## copper(II) iodide (CuI2) [No. 12]
r2SCAN+D4 results
volume: 34 Å³/atom

## Li8MgGe [R-3m]
GGA-PBE results
density: 1.43 g/cm³
energy above competing phases: 17 meV/atom
cohesive energy: 1.96 eV/atom
states at Fermi level: 0.26 per eV per atom

## ZnMnY [No. 189]
r²SCAN results
net magnetic moment: 0.5 μB/atom

## anticotunnite rubidium sulfide
HSE results
calculated least direct gap: 3.12 eV

## Li2AuP [C2/c]
HSE06 with spin-orbit coupling results
excess of the least direct gap over the band gap with spin-orbit coupling in HSE06: 0.01 eV

## FeCuF5 [No. 2]
r²SCAN results
net magnetic moment: 0.0 μB/atom

## Mg3Ag8Ga5 [Cmmm]
r²SCAN results
formation energy: -0.1 eV/atom

## BeFe2VB4 [No. 47]
GGA-PBE results
density: 5.59 g/cm³
energy above competing phases: 7 meV/atom
cohesive energy: 5.98 eV/atom
states at Fermi level: 0.35 per eV per atom

## ZnPb2F6 [No. 14]
r²SCAN results
density: 7.86 g/cm³
energy above competing phases: -10 meV/atom
cohesive energy: 3.95 eV/atom

## BiTlCl4 [No. 15]
GGA-PBE results
calculated least direct gap: 3.21 eV

## rubidium hexaiodostannate (Rb2SnI6) [No. 225], compare: elements
GGA-PBEsol results
band gap in PBEsol: 0.00 eV

## Rh3B [No. 182]
r²SCAN results
density: 10.61 g/cm³
energy above competing phases: 127 meV/atom
cohesive energy: 5.73 eV/atom
states at Fermi level: 1.23 per eV per atom

## AuNaS [No. 70]
GGA-PBE results
formation energy: -0.7 eV/atom

## silver perrhenate scheelite
HSE results
volume: 15 Å³/atom
measured: volume 14.18 Å³/atom (297 K, diffraction)

## PuBa2NaO6 [No. 225]
r²SCAN results
density: 6.84 g/cm³
energy above competing phases: -69 meV/atom
cohesive energy: 5.33 eV/atom

## K3CuCl5 [C2/c]
r2SCAN+rVV10 results
volume: 26 Å³/atom